First-principles data

SnBiO2Br (space group I4mm, tetragonal)
functional: r²SCAN+rVV10
E_form: -1.42 eV/atom

RbOsF6 (space group R-3m, rhombohedral)
functional: r2SCAN
remark: doubtful
harmonic average of the effective mass of holes over crystal directions: 6.671 m_e

Y2GaC (space group R-3m, rhombohedral)
functional: r2SCAN
ρ: 5.065 g/cm^3
mean distance to the closest neighbouring atom: 2.663 Å
lattice parameter a: 3.594 Å
unit cell dimension c: 22.82 Å
mean Ga-site bond distance (CN = 12): 3.399 Å

ruthenium diboride (space group Pmmn, orthorhombic)
functional: mBEEF
V/N: 8.8 Å³ per atom
lab value: volume = 8.97 Å³/atom (diffraction)